orthorhombic MnFeCoNi [No. 25]
functional: MACE-MPA-0 (machine-learned potential)
remark: not the ground state
volume: 11 Å³ per atom

hexagonal B3N2P [No. 187]
functional: r2SCAN+rVV10
volume: 11 Å³ per atom

tetragonal HfO2
functional: DFT-PBEsol
volume: 11 Å³ per atom
lab value: HfO2 (P21/c): volume = 11.53 Å³/atom (diffraction)

monoclinic AgCuSnSe3 [No. 8]
functional: DFT-PBEsol
volume: 25 Å³ per atom

rhombohedral ordered MnZr0.5Ti0.5O3 [No. 146]
functional: SevenNet-0 (machine-learned potential)
volume: 12 Å³ per atom

orthorhombic Ag3Cu2NiSn2 [No. 25], -1.5% biaxial strain parallel to (001)
functional: DFT-PBEsol
volume: 16 Å³ per atom

trigonal Sn5C3Ge2 [No. 156]
functional: SevenNet-l3i5 (machine-learned potential)
volume: 20 Å³ per atom

CsCl-type RuSi [Pm-3m], -3% uniaxial strain along [001]
functional: PET-MAD-S 1.6 (machine-learned potential)
volume: 12 Å³ per atom